{"compound": "AcSBr", "space_group": "P4/nmm, #129", "system": "+2.4% uniaxial strain along [001]", "method": "PET-MAD-S 1.6 (machine-learned potential)", "volume [Å³ per atom]": 31.8}
{"compound": "Hf3Sb", "space_group": "Pm-3n, #223", "system": "on the lattice of Ti3Sb", "method": "OFR2", "density of states within about 0.2 eV of the Fermi level [states/eV per atom]": 0.995}
{"compound": "BaSrPt2Ge6", "space_group": "Amm2, #38", "method": "DFT (PBEsol)", "density of states within about 0.4 eV of the Fermi level [states/eV per atom]": 0.325, "shear modulus (Hill average) [GPa]": 42.67, "Young's modulus (Hill average) [GPa]": 110.3, "highest zone-centre vibration of the computed cell [cm⁻¹]": 239.2, "energy of mixing from BaPtGe3 and SrPtGe3 in the I4mm structure [meV/atom]": 1.513, "Poisson's ratio (Hill average)": 0.292}
{"compound": "Nb2Pd", "space_group": "I4/mcm, #140", "system": "-0.8% biaxial strain in the (001) plane", "method": "r2SCAN meta-GGA", "remark": "without LO-TO splitting", "highest zone-center phonon frequency [cm⁻¹]": 297}
{"compound": "Mg3Ir2RhGa3", "space_group": "P-62m, #189", "method": "DFT (PBEsol)", "density of states within about 0.2 eV of the Fermi level [states/eV per atom]": 0.375, "shear modulus (Hill average) [GPa]": 57.50, "Young's modulus (Hill average) [GPa]": 150.9, "elastic constant C11 [GPa]": 235.7, "elastic constant C12 [GPa]": 116.0, "elastic constant C13 [GPa]": 86.89}
{"compound": "In7As2Sb5", "space_group": "R3m, #160", "method": "DFT-LDA", "remark": "doubtful: it includes the strain energy of another functional's geometry", "formation energy [eV per atom]": -0.11}
{"compound": "Rb2ZrF6 (rubidium hexafluorozirconate)", "space_group": "Fm-3m, #225", "method": "PET-MAD-S 1.6 (machine-learned potential)", "volume [Å³ per atom]": 18.9, "experiment": "Rb2ZrF6 (P-3m1): volume 17.60 Å³/atom (diffraction)"}
{"compound": "BaSrCd4Ag2Zn2", "space_group": "Amm2, #38", "method": "DFT (PBEsol)", "density of states within about 0.4 eV of the Fermi level [states/eV per atom]": 0.553, "shear modulus (Hill average) [GPa]": 15.01, "Young's modulus (Hill average) [GPa]": 40.96, "highest zone-centre vibration of the computed cell [cm⁻¹]": 180.8, "energy of mixing from BaCd2AgZn and SrCd2AgZn in the I4mm structure [meV/atom]": 1.165, "Poisson's ratio (Hill average)": 0.364}